According to HSE06, rhombohedral Ga (elemental gallium) in R-3m (-2.25% (0001) biaxial strain, out-of-plane dimension fixed) has a calculated band gap of 0.00 eV. Experimentally, unstrained Ga (Cmce) has a band gap of 0 eV (a metal, no gap).